Simulation summary

Task: estimate the DFT (PBEsol) result for SrLaCo in Cmcm (remark: without LO-TO splitting).
Answer: highest zone-center phonon frequency 186 cm⁻¹

Task: estimate the DFT (PBEsol) result for CuS2Y in #62.
Answer: volume 20.0 Å³ per atom
When it is measured, the volume is 21.06 Å³/atom (diffraction).